DFT results

Crystal; Symmetry; Case; Theory; Remark; Result; experiment
orthorhombic ordered K0.5Li0.5CuBr2(001); I222; 12.5 Å film; DFT (r2SCAN); -; EA 2.9 eV; -
tetragonal RbSrSb; P4/nmm; silicon incorporated on the antimony sublattice, 1 in 8; DFT (r2SCAN); doubtful; calculated maximum bandgap in the neighbourhood of the Fermi energy 0.600 eV; -
tetragonal MgY2Al; P4/mmm; neutral yttrium on the aluminum site, 32-atom cell; DFT (r2SCAN); -; "mean outward NN displacement Δr around the defect 0.145 Å; max. displacement of host atoms 0.190 Å"; -
orthorhombic LaYIrGa; Amm2; -; BLYP; -; "DOS within ~0.2 eV of EF 0.806 states/eV per atom; average vF 3.184 10⁵ m/s"; -
hexagonal NbNi2Al(10-10); P63/mmc; 10.4 Å film; DFT-PBEsol; -; calculated band gap 0.0 eV; bulk NbNi2Al (Fm-3m): band gap = 0 eV (a metal, no gap)
rhombohedral InGaSSe2; R3m; two-dimensional (2D) nanosheet, 2 layers; r2SCAN+D3(BJ); -; "mean NN distance 2.429 Å; thickness t measured between outermost atomic centres 15.75 Å; mean interlayer d-spacing 9.486 Å"; -
orthorhombic ordered Ga0.25Al0.75P0.25As0.75; Pmm2; zinc incorporated on the gallium sublattice, 1 in 4; hybrid DFT (HSE06); doubtful; substitutional energy 1.3 eV; -
tetragonal CaMo2Ge2C; P4/mmm; neutral molybdenum vacancy, 24-atom cell; DFT (r2SCAN); -; max. displacement of host atoms 0.108 Å; -
CaMgF4; -; (001)-cut slab, about 8 Å thick (on the ordered crystal's own axes), with Br for the outermost F; DFT (LDA); -; ionization energy 7.2 eV; -
cubic HfFeZn4; F-43m; -; DFT (r2SCAN); doubtful: a missing or small moment may come from starting with too little spin, or none; "calculated maximum bandgap in the neighbourhood of the Fermi energy 0.530 eV; calculated E_gap (HOMO-LUMO) 0.530 eV"; -
orthorhombic Sc2IrCrO8; Cmmm; neutral scandium vacancy, 24-atom cell; vdW-DF-cx; -; "DOS within ~0.4 eV of EF 0.397 states/eV per atom; electron spin polarization in an energy window around EF -2.76 %; net spin magnetisation per cell 1.01 μ_B; maximum local spin moment 1.087 μ_B"; -
Cs2InCrI6; Fm-3m; -; DFT (r2SCAN); not the ground state; calculated band gap 0.6 eV; -
cubic Ti4Co7Ge6; Im-3m; vanadium incorporated on the germanium sublattice, 1 in 12; r2SCAN+rVV10; -; DOS within ~0.4 eV of EF 0.623 states/eV per atom; -
orthorhombic Cu2O3; Fdd2; -; hybrid DFT (HSE06); -; cell volume per atom 10 Å3/atom; -
tetragonal LaCoSi3; I4mm; strontium incorporated on the lanthanum sublattice, 1 in 5; TM; -; DOS within ~0.4 eV of EF 0.357 states/eV per atom; -
monoclinic Cu2CrGaO4; C2/m; cobalt incorporated on the copper sublattice, 1 in 8; DFT (r2SCAN); -; "cell length a 5.115 Å; cell parameter along the b axis 2.975 Å; unit cell dimension c 11.44 Å; average nearest-neighbor distance at the 2-coordinate dopant site 1.851 Å; relative change in mean atomic volume 0.183 %"; -